Computed values

- (110)-oriented B2 BrCs surface, film thickness 18.0 Å: PET-OMAD-S+D3(BJ) (machine-learned potential) specific surface energy 0.3 J/m2
- Br6CsPdRb (F-43m): PET-OMAD-S+D3(BJ) (machine-learned potential) B_0 20 GPa
- CdSiP2 (R3m), (11-20) surface, 7.8 Å film: GGA-PBEsol specific surface energy 0.4 J/m2
- ordered Zn0.5Cd0.5O (P4/mmm): GGA-PBEsol density of states within about 0.2 eV of the Fermi energy 0.121 states/eV per atom
- InN4Sc2Y (I-4m2), neutral vacancy on the nitrogen sublattice (next to 2 In, 3 Sc and 1 Y), -0.75% biaxial (001) strain, 40-atom supercell, elemental reference states: r²SCAN ΔE_f 2.6 eV
- AsLiMn (P4/nmm): GGA-PBEsol (remark: not the ground state) density of states within about 0.2 eV of the Fermi energy 0.603 states/eV per atom, spin polarisation in the vicinity of the Fermi level -27.17 %, largest local spin magnetic moment μ_spin 1.671 μB; vs experimental value: AsLiMn (tetragonal, antiferromagnetic, P4/nmm): ordered moment 3.72 μB (for Mn, 1.6 K, neutron powder diffraction)
- La2Al2I (P63/mmc): r²SCAN+D3(BJ) density of states within about 0.4 eV of the Fermi energy 0.417 states/eV per atom
- (100)-oriented ordered Ge0.5Si0.5O2 surface (Cmmm), film thickness 12.1 Å: GGA-PBEsol specific surface energy 1.3 J/m2
- Se6TaTi2 (C2/m): PET-MAD-S 1.6 (machine-learned potential) (remark: doubtful: it includes the strain energy of another functional's geometry) formation energy per atom -1.2 eV per atom
- (10-10)-oriented CsNiCl3-type Br3CdCs surface, film thickness 6.8 Å: TPSS theoretical minimum direct energy gap 3.480 eV; vs experimental value: bulk Br3CdCs (P63/mmc): optical gap 4.1 eV (experimental value quoted from earlier work)
- HfPt2Se8Zr (C2/m): PET-MAD-S 1.6+D3(BJ) (machine-learned potential) (remark: doubtful: the cell and its end members may not have kept one structure) alloy formation enthalpy from the P2/m parent compounds HfPtSe4 and ZrPtSe4 -0.715 meV/atom
- Ge2O8SiSn (P1): HSE03 theoretical band gap 4.9 eV
- ZrTiN2 (C2/m), (010) surface, 14.0 Å film: LDA E_vac − E_F 3.2 eV
- chalcopyrite AgGaS2 (I-42d), sulfur-site arsenic, 1 of 16 replaced: r²SCAN+D4 total magnetization of the cell 1 μB, largest local spin magnetic moment μ_spin 0.228 μB
- Bi3Sb3Se4Te5, sheet: GGA-PBE (remark: doubtful) EA 4.4 eV
- (010)-oriented Ge2NiPd surface (P21/m), film thickness 3.5 Å: GGA-PBEsol E_vac − E_F 4.9 eV
- (110)-oriented α-LiFeO2-type InLiO2 surface, film thickness 4.6 Å: rVV10 VBM depth below vacuum 5.2 eV
- (010)-oriented β-P2W surface, film thickness 5.6 Å: GGA-PBEsol avg. NN distance r_NN 2.299 Å, slab thickness d between the centres of the outermost atoms 4.578 Å, separation of the closest pair of atoms 2.220 Å
- (111)-oriented vacancy-ordered double perovskite Cs2I6Zr surface, film thickness 20.0 Å: HSE06@PBE theoretical minimum direct energy gap 3.031 eV
- (110)-oriented B3 MgO surface, film thickness 4.9 Å: rigid-ion Morse (force field) specific surface energy 1.3 J/m2; vs experimental value: MgO (Fm-3m): mean surface energy 1.2 J/m² (298 K)
- Pb3Se4Sn (Pm-3m): GGA-PBE mean atomic volume 30 Å3/atom
- Ge3C (P3m1), (11-20) surface, 7.2 Å film: GGA-PBEsol avg. NN distance r_NN 2.078 Å, slab thickness d between the centres of the outermost atoms 7.119 Å, separation of the closest pair of atoms 1.891 Å
- Co5Nb3Ni3 (Cm): GGA-PBE avg. distance from Co to its 12 NNs 2.600 Å, avg. distance from Ni to its 12 NNs 2.605 Å
- AsB (Fmm2), two-dimensional structure, 2 layers thick: rVV10 (remark: doubtful: the cell's symmetry or starting geometry may have kept it from a lower structure) VBM depth below vacuum 4.8 eV
- (100)-oriented O4RuW surface (Cmmm), film thickness 6.8 Å: PW91 theoretical band gap 0.0 eV
- HfO4W (Pc): LDA density of states within about 0.4 eV of the Fermi energy 0.357 states/eV per atom
- Al3AsGaP3 (Pmm2), neutral vacancy on the phosphorus sublattice (site 3 of 3), 32-atom host supercell, chemical potentials taken from the elemental phases: GGA-PBE ΔE_f 3.9 eV
- (100)-oriented AgF6PdRb2 surface (I4/mmm), film thickness 6.1 Å: r²SCAN density of states within about 0.2 eV of the Fermi energy 0.389 states/eV per atom
- CdI2-type Se2Sn, two-dimensional structure, 2 layers thick: r²SCAN+D3(BJ) VBM depth below vacuum 6.3 eV
- (010)-oriented GeIrPtSi surface (Pmc21), film thickness 6.1 Å: GGA-PBEsol specific surface energy 2.1 J/m2
- ordered Ge0.25Sn0.75O2 (P2/m): rigid-ion Morse (force field) mean atomic volume 11 Å3/atom
- AlInN5Sc3 (Cm), neutral vacancy on the scandium sublattice (site 3 of 3), 30-atom host supercell, chemical potentials taken from the elemental phases: MACE-MPA-0+D3(BJ) (machine-learned potential) ΔE_f 7.6 eV